trigonal Cd2Te3Zn (space group P3m1, no. 156), -3.6% (0001) biaxial strain by PBEsol -> total energy per atom referenced to zero strain 21.53 meV/atom, half-trace of the in-plane stress tensor (compression negative) -2.977 GPa
cubic BO3Y (space group Pm-3m, no. 221) by r2SCAN -> average volume per atom 8.3 Å^3/atom; vs experimental value: BO3Y (Cmcm): volume = 10.89 Å³/atom (diffraction)
tetragonal Cl2Cu (space group P4/mmm, no. 123) by PBE+D3 (remark: doubtful) -> N(E) within ~0.2 eV of EF 0.535 states/eV per atom
trigonal AuNi2PtSi2 (space group P3m1, no. 156) by PET-OMat-S (machine-learned potential) -> lowest zone-center optical phonon frequency (negative if imaginary) 75.45 cm⁻¹
tetragonal Cd3SeTe2 (space group I4/mmm, no. 139) by PBEsol -> heat of formation -0.31 eV atom⁻¹
fluorite-type Ga2Pt, +0.8% (001) biaxial strain by SevenNet-0 (machine-learned potential) -> total energy per atom referenced to zero strain -0.363 meV/atom, half-trace of the in-plane stress tensor (compression negative) -0.343 GPa
rhombohedral ordered Ga0.5Al0.5P (space group R3m, no. 160) by BLYP (remark: doubtful: it includes the strain energy of another functional's geometry) -> heat of formation -0.65 eV atom⁻¹
tetragonal ordered Hf0.75Zr0.25O2 (space group P-4m2, no. 115), +1.6% (100) biaxial strain by BLYP -> me* 1.05 m₀
BeZn3Hg3S7 (space group R3m) by LDA -> calculated density 5.995 g/cc, mean nearest-neighbor separation 2.300 Å, a-axis length 3.828 Å, unit-cell parameter c 67.52 Å, mean distance between the zinc site and the 4 closest atoms 2.316 Å
monoclinic MnO6V2 (space group C2/m, no. 12), at 8 GPa by LDA -> maximum local spin moment 3.799 Bohr magnetons
zinc-blende GaN (space group F-43m), at 4.5 GPa by GW (G0W0 from PBE) -> calculated energy gap 2.81 eV; vs experimental value: GaN (zinc-blende, F-43m) at ambient pressure: band gap = 3.27 eV (approximate value)
Mn3Al (space group I4/mmm), on the lattice of Mn3Ga by r2SCAN -> net spin moment 0.47 Bohr magnetons per atom
tetragonal ordered Hf0.5Ti0.5N (space group P4/mmm, no. 123), +3% (001) biaxial strain by PBEsol -> a-axis length 3.189 Å, unit-cell parameter c 4.310 Å, calculated density 9.638 g/cc, mean nearest-neighbor separation 2.155 Å, d_min(Ti–first shell) 2.155 Å, largest Ti–ligand distance in the first coordination shell 2.255 Å
SeZn, using the ZnS cell parameters by PBE -> calculated energy gap 1.73 eV; vs experimental value: unstrained SeZn (F-43m): band gap = 2.82 eV
tetragonal AlLa2O6Sc (space group P4/mmm, no. 123), at 7.5 GPa by PET-MAD-S 1.6 (machine-learned potential) (remark: without LO-TO splitting) -> highest phonon wavenumber at q = 0 (without LO–TO splitting) 783 cm⁻¹
tetragonal ordered Sn0.1Si0.4Ge0.5 (space group I-4, no. 82), ε_[100] = -1%, uniaxial by GFN1-xTB (tight binding) -> directional harmonic mean hole mass ⟨1/mh*⟩⁻¹ 0.218 m₀, total energy per atom referenced to zero strain 0.594 meV/atom, stress along the uniaxial loading direction (positive for tension) -0.784 GPa